Calculated properties

At the Stillinger-Weber (force field) level, S1 Te1 Zn2 (P3m1) (-1.5% uniaxial deformation along [0001]) shows an atomic volume of 24 Å³ per atom.

According to r2SCAN meta-GGA, CaAg2SeTe (P3m1) has an atomic volume of 25 Å³ per atom.

At the MACE-MPA-0 (machine-learned potential) level, B1 Ca1 N3 Sr2 (P4/mmm) shows an atomic volume of 17 Å³ per atom.

At the r2SCAN+D3(BJ)-ATM level, Al1 Ga1 In2 Se6 (P1) (P = 4 GPa) shows an atomic volume of 25 Å³ per atom.

According to revTPSS, ceria (CeO2) (Fm-3m) (-3% biaxial strain in the (110) plane) has an atomic volume of 13 Å³ per atom. In experiments on unstrained CeO2 (Fm-3m), the volume is 13.19 Å³/atom (295 K, diffraction).

According to r2SCAN meta-GGA, La2 S3 (C2/m) has an atomic volume of 32 Å³ per atom. In experiments on La2 S3 (Pnma), the volume is 25.78 Å³/atom (diffraction).

At the PET-MAD-S 1.6 (machine-learned potential) level, HfZr2TiN4 (P-6m2) shows an atomic volume of 11 Å³ per atom.

At the r2SCAN meta-GGA level, Be1 Mg1 Sb4 Sn2 (I-42m) shows an atomic volume of 31 Å³ per atom.

At the PET-OMAD-S (machine-learned potential) level, As1 Au2 Ca2 P1 (Cm) shows an atomic volume of 21 Å³ per atom.

At the PBEsol+D3(BJ) level, Sb2 Se3 Sn2 Te2 (Cm) shows an atomic volume of 28 Å³ per atom.

According to HSE06 hybrid DFT, Mg4PtZnGe2 (P-6m2) has an atomic volume of 19 Å³ per atom.

According to PET-OMat-S (machine-learned potential), Li3TaSe2Te2 (Cmm2) (+0.75% uniaxial strain along [010]) has an atomic volume of 34 Å³ per atom.

According to PET-OMat-S (machine-learned potential), MgI2 (I-42d) (remark: doubtful: it relaxed to a cell whose proportions differ from the given one's by over 8%) has an atomic volume of 47 Å³ per atom. When MgI2 (P-3m1) is measured, the volume is 34.18 Å³/atom (150 K, diffraction).

According to PET-MAD-S 1.6+D3(BJ) (machine-learned potential), Ba1 Ca2 Sb2 (P-3m1) has an atomic volume of 38 Å³ per atom.

According to mBEEF, Al1 Bi1 In1 P1 (P222₁) has an atomic volume of 28 Å³ per atom.

At the r2SCAN+rVV10 level, Sn2Te3 (P-3m1) shows an atomic volume of 32 Å³ per atom.